First-principles data

| formula | symmetry | system | functional | VBM depth below vacuum [eV] | lab value |
|---|---|---|---|---|---|
| Cu2SnS3(100) surface | #36 | 5.7-Å-thick slab | AM05 | 5.5 | Cu2SnS3 (Cc): ionisation energy = 5.18 eV (powder, photoemission yield spectroscopy) |